Computed values

Compound, Symmetry, System, Method, Remark, Result, measured
WSeTe, No. 156, -, MS2, -, calculated band gap 0.71 eV, -
SrB₂VO₆, No. 148, -, PBE+U, -, magnetization M 0.10 μ_B/atom, -
Al₃InSe₆, No. 8, -, DFT-PBEsol, doubtful, hole effective mass (harmonic mean over directions) 1.241 mₑ, -
Ti2N2O, Cmc21, -, AM05+U, doubtful, hole effective mass (harmonic mean over directions) 2.144 mₑ, -
Ti₂PbSrO₆, No. 123, "under biaxial strain of +2% in the (001) plane, other dimensions fixed", DFT-r2SCAN, -, strain energy per atom 12.80 meV atom⁻¹; average of the two in-plane principal stresses (tension taken as positive) 8.057 GPa, -
HfZr3Mo2N6, P-3m1, -1% biaxial strain in the (11-20) plane, DFT-PBE, -, D(E) averaged from about 0.4 eV below to about 0.4 eV above E_F 0.414 states/eV per atom, -
carbon, -, "2D sheet, in-plane strain: +2.4%, biaxial", DFT (LDA), without LO-TO splitting, highest-frequency Γ mode without LO–TO splitting 1486 cm-1, -
NiCo₄Si₁₀, No. 71, "under biaxial strain of +1.6% in the (001) plane, other dimensions fixed", DFT-PBEsol, -, D(E) averaged from about 0.4 eV below to about 0.4 eV above E_F 0.311 states/eV per atom; strain energy per atom 8.045 meV atom⁻¹; average of the two in-plane principal stresses (tension taken as positive) 6.343 GPa, -
GeSi₅N₈, No. 82, -, DFT-PBE, without LO-TO splitting, highest-frequency Γ mode without LO–TO splitting 920 cm-1, -
Cs4NaLiSb2Cl12, I4/mmm, "-3% uniaxial strain along [001], other dimensions held", AM05, -, "calculated direct gap E_g,dir 1.054 eV", -
Mn2FeTe3, R-3c, +3% biaxial strain in the (0001) plane, DFT-PBEsol, -, lattice parameter a 7.318 angstrom; length of lattice vector c 15.53 angstrom; density ρ 7.589 g/cm3; average nearest-neighbor distance 2.637 angstrom; shortest Te–X distance (X in the first shell) 2.729 angstrom; longest Te bond length in the first coordination shell 2.807 angstrom, -
HfSn3O8, P-42m, at 2 GPa, DFT-r2SCAN, -, volume change -1.139 %, -
CoNbTe₂, -, "2D sheet, in-plane strain: -1%, biaxial", DFT-r2SCAN, -, strain energy per atom 2.307 meV atom⁻¹; average in-plane stress (tensile positive) -1.137 N/m, -
SnGeO₄, No. 65, +1.5% biaxial strain parallel to (010), CHGNet 0.3.0 (machine-learned potential), -, strain energy per atom 7.668 meV atom⁻¹; average of the two in-plane principal stresses (tension taken as positive) 6.768 GPa, -
KMgSb, P4/nmm, -3% biaxial strain in the (110) plane, DFT (LDA), -, min. optical phonon freq. at Γ (imag. as negative) 77.67 cm-1, -
Pt₃Mg₂O₈, No. 166, +1% biaxial strain parallel to (101̄0), MACE-MPA-0 (machine-learned potential), -, atomic volume 12.2 A^3/atom, -
2H-tungsten(IV) telluride, No. 194, -, PBE+rVV10L, -, calculated band gap 0.78 eV, "WTe2 (1T' monolayer, Pmn21): band gap = 0.06 eV (monolayer, film, doped, ARPES)"
Al₃Ga₄InSb₈, No. 160, 1 GPa, DFT-PBEsol, -, volume change -1.861 %, -
K4PbI6, Pbam, -, SevenNet-l3i5 (machine-learned potential), -, atomic volume 44.6 A^3/atom, -
In2GaAlAs4, P-42m, on the lattice of In2GaAlSb4, DFT-PBE, doubtful, C44 23.51 GPa; isotropic Poisson ratio (VRH) 0.019; v_L (polycrystal) 3.297 km/s; polycrystalline transverse sound velocity 2.308 km/s; Debye characteristic temperature from elastic data 232.1 K, -
ZnMg₇O₈, No. 10, +1.5% biaxial strain parallel to (010), DFT-PBE, -, strain energy per atom 4.408 meV atom⁻¹; average of the two in-plane principal stresses (tension taken as positive) 5.067 GPa, -
Ag2CuAl, P3m1, -, PET-MAD-S 1.6 (machine-learned potential), -, atomic volume 15.4 A^3/atom, -
HfTaC₂, No. 164, -, DFT-PBE, -, in-plane ρλ product 12.65 10⁻¹⁶ Ω m²; ρ_0 × λ (∥ c) 13.98 10⁻¹⁶ Ω m², -
W₂S₃Se, -, "2D sheet, +0.5% uniaxial strain along the shortest lattice vector", DFT-PBEsol, doubtful, IP 5.36 eV, -
Bi₅SbS₉, -, "2D sheet, in-plane strain: +2%, biaxial", DFT-PBE, -, "calculated direct gap E_g,dir 0.936 eV", -
lithium orthoarsenate, No. 31, "+2.4% strain along [001], no Poisson relaxation", SCAN, -, electron effective mass m* 0.60 mₑ, -
ZrSbH₃, No. 63, -, DFT-PBE, -, ΔE_f -0.15 eV atom⁻¹, -
beta-NaFeO2-type zinc germanium dinitride, -, -, DFT (LDA), doubtful: it includes the strain energy of another functional's geometry, structural energy difference relative to the Ima2 form -501.6 meV atom⁻¹, -
Cs4RhCuC4, P-3m1, "+4.5% biaxial strain in the (11-20) plane, other dimensions held", vdW-DF, doubtful, electron effective mass m* 0.62 mₑ, -
Ta₃Si₃C₅, No. 8, +1% biaxial strain parallel to (001), DFT-PBEsol, -, lattice parameter a 4.581 angstrom; b-axis length 10.12 angstrom; length of lattice vector c 5.483 angstrom; density ρ 9.746 g/cm3; average nearest-neighbor distance 1.934 angstrom; shortest Si–X distance (X in the first shell) 1.813 angstrom, -
CrTlAgO₃, No. 62, -, PBE+U, -, atomic volume 14.3 A^3/atom, -
NbTiO₄, No. 31, -2.4% biaxial strain parallel to (100), DFT-PBEsol, -, lattice parameter a 3.010 angstrom; b-axis length 9.242 angstrom; length of lattice vector c 4.623 angstrom; density ρ 5.288 g/cm3; average nearest-neighbor distance 1.952 angstrom; shortest O–X distance (X in the first shell) 1.933 angstrom, -